DFT results

| Compound | Symmetry | Case | experimental value | Functional | Result |
|---|---|---|---|---|---|
| rhombohedral AgAl3 | R-3m | - | - | DFT (LDA) | N(E) within ~0.2 eV of E_F 0.333 states/eV per atom; Fermi velocity averaged over the Fermi surface 11.12 10⁵ m/s |
| normal spinel MgAl2O4 | - | ε_biax = -1.5% in the (001) plane | - | DFT (LDA) | calculated VBM–CBM gap 5.22 eV |
| tetragonal ordered In0.5Ga0.5BN2 | I-4 | - | - | PET-OMAD-S (machine-learned potential) | volume per atom 8.9 Å3/atom |
| zinc-blende AlAs | - | ε_biax = -0.8% in the (111) plane | unstrained AlAs (F-43m): volume = 22.67 Å³/atom (diffraction) | DFT-PBEsol | volume per atom 22.7 Å3/atom |
| orthorhombic TaNbCN | Pmm2 | - | - | DFT (r2SCAN) | volume per atom 11.1 Å3/atom |
| wurtzite MgSe | - | - | - | DFT-PBEsol | electron effective mass 0.19 m₀ |
| hexagonal MoAl5 | P6322 | - | - | DFT-PBEsol | bulk modulus B 127 GPa |
| CrB-type YSi | Cmcm | - | - | MACE-MPA-0 (machine-learned potential) | volume per atom 21.7 Å3/atom |
| cubic LiF | Fm-3m | P = 4.5 GPa | LiF (Fm-3m) at ambient pressure: a = 4.01 Å, density = 2.635 g/cm³ (298 K) | DFT-PBEsol | a-axis lattice constant 3.942 Å; crystallographic density D_x 2.812 g/cc; mean nearest-neighbour distance 1.971 Å; shortest bond length from F to its first coordination sphere 1.971 Å; maximum distance from F to its first-shell neighbors 1.971 Å; volume change -5.272 % |
| trigonal RuIrAgTi | P3m1 | - | - | DFT (LDA) | heat of formation 0.06 eV per atom |
| wurtzite GaN | - | - | C44 = 105 GPa (wurtzite, single crystal, bulk), Poisson's ratio = 0.183 (298 K), longitudinal speed of sound = 8 km/s (wurtzite), transverse speed of sound = 4.44 km/s (from the single-crystal elastic constants), Debye temperature = 600 K (298 K) | PET-OMAD-S (machine-learned potential) | single-crystal elastic constant C44 87.41 GPa; ν_H 0.263; longitudinal wave velocity of the polycrystalline aggregate 7.225 km/s; transverse sound velocity v_t of the polycrystalline aggregate 4.096 km/s; Debye characteristic temperature from elastic data 602.8 K |
| B1 LaS | - | - | resistivity = 30 μΩ cm (NaCl type) | DFT (r2SCAN) | electron-phonon resistivity at 300 K 18.2 μΩ-cm |